With r²SCAN+rVV10, we obtain for Zr6Co23 (Fm-3m) a volume per atom of 12.9 Å³ per atom. Experimentally, it has a volume of 13.17 Å³/atom (diffraction).
Calculations on a (110)-oriented Ga4GeS4 surface (Pa-3) with r2SCAN yield a surface formation energy of 0.75 J m-2.
Calculations on a (221)-oriented Y3CdO surface (Pm-3m) with r²SCAN+rVV10 yield a work function Φ of 3.43 eV.
With r²SCAN0, we obtain for Y8OsSi7O28 (Cm) a volume per atom of 13.1 Å³ per atom.
Calculations on orthorhombic KH2AsO4 with G0W0@r²SCAN yield a computed G0W0 band gap of 7.76 eV.
Calculations on a (110)-oriented MoPt2-type WPt2 surface with RPBE yield a surface formation energy of 1.82 J m-2.
With HSEsol, we obtain for PbSnTe2 (P4/mmm) a volume per atom of 32.3 Å³ per atom.
With r²SCAN+rVV10, we obtain for a (010)-oriented HgAu2SnSe3S surface (Cm) a surface formation energy of 0.29 J m-2.
With DD-r²SCANH with spin-orbit coupling, we obtain for LiTa3O8 (P2_1/c) a bandgap difference (lowest direct − fundamental, DD-r2SCANH) of 0.07 eV.
Calculations on the Ti_Hf defect in monoclinic HfO2 with the study of a defect (r²SCAN, along one configuration coordinate) yield a full width at half-maximum (FWHM) of the defect-related PL band at 300 K of 0.64 eV and a Huang–Rhys parameter S of the defect center of 12.4.
With r²SCAN+U, we obtain for LaGd15Cu16O48 (R32) a volume per atom of 10.9 Å³ per atom.
With a hydrogen-like model (on r²SCAN+rVV10's band mass), we obtain for the Li_Mg defect in MgHgSeS (R3m) (remark: a hydrogen-like estimate) an acceptor level position above E_v of 0.06 eV and a deepest defect energy level (above the VBM or below the CBM, whichever is closer) of 0.06 eV.
Calculations on the (11-2) surface of Ca4SiN4 (P21/c) with r2SCAN yield a surface formation energy of 1.06 J m-2.
With r²SCAN+rVV10, we obtain for TlNb6Te8 (P-3) a volume per atom of 24.5 Å³ per atom.
With optB86b-vdW, we obtain for AgBiI4 (Imma) an E_form of -0.34 eV/atom.
Calculations on a (30-31)-oriented CaCu5-type ThFe5 surface with r2SCAN yield a surface formation energy of 2.02 J m-2.
Calculations on Sc3SiSe2 (C2/c) with r2SCAN yield a mass per unit volume of 4.33 g cm⁻³, a ΔE vs. competing phases of -4 meV per atom, a cohesion energy of 5.18 eV/atom and a density of states at the Fermi level of 0.31 per eV per atom.
Calculations on SrGa4O7 (C2/c) with r2SCAN yield a mass per unit volume of 4.65 g cm⁻³, a ΔE vs. competing phases of 4 meV per atom and a cohesion energy of 5.06 eV/atom.
With r2SCAN, we obtain for MgZrO3 (R-3) a mass per unit volume of 4.68 g cm⁻³, a ΔE vs. competing phases of 70 meV per atom and a cohesion energy of 6.55 eV/atom.
Calculations on C6O10N10F2 (P2_1/c) with r²SCAN+rVV10 yield an E_form of -0.03 eV/atom.
Calculations on a (031)-oriented Th2HgPb5 surface (Pbam) with r2SCAN yield a surface formation energy of 0.63 J m-2.
Calculations on a (121)-oriented Co4Ir surface (I4/m) with r2SCAN (remark: on (121), O next to Co, H to Co and Ir) yield a dissociation barrier of adsorbed H2O (r2SCAN) of 0.73 eV, a H2O dissociation barrier starting from the gas-phase molecule at the r2SCAN level of 0.28 eV and a transition-state (TS) energy for H2O splitting at the r2SCAN level of 0.28 eV.
With r2SCAN, we obtain for Nd2Ti2O7 pyrochlore an E_form of -3.57 eV/atom.
Calculations on LaIr3Ge2 (P6/mmm) with r²SCAN+rVV10 yield a shear modulus of 107 GPa and a Young modulus of 272 GPa.